Computed values

inverse trirutile WV₂O₆ by HSEsol => maximum local spin moment 1.620 Bohr magnetons; vs lab value: ordered moment 0.9 μB (for V, neutron powder diffraction)
Ta₄NbW (P4/mmm, #123) by r2SCAN => N(E) within ~0.4 eV of E_F 1.101 states/eV per atom
Bi₃GaS₃Se₃ (Pm, #6) by rev-vdW-DF2 => formation energy per atom -0.43 eV/atom
SnZnSSe (R3m, #160), ultrathin sheet, 2 layers by LDA (remark: doubtful) => average electron effective mass 0.15 m_0
Cs₂TaI₆ (Fm3̄m, #225) by PBEsol (remark: without LO-TO splitting) => highest optical phonon frequency at Γ 160 cm^-1
In₂S₃ (P2₁/m, #11) by PBEsol => V/N 22.7 Å^3/atom; vs lab value: In2S3 (R-3c): volume 21.83 Å³/atom (diffraction)
CuO (I4/m, #87) by r2SCAN-L => N(E) within ~0.4 eV of E_F 0.556 states/eV per atom
Y4PtAl3 (Pmm2), neutral Pt vacancy, 32-atom cell by r2SCAN => N(E) within ~0.4 eV of E_F 0.808 states/eV per atom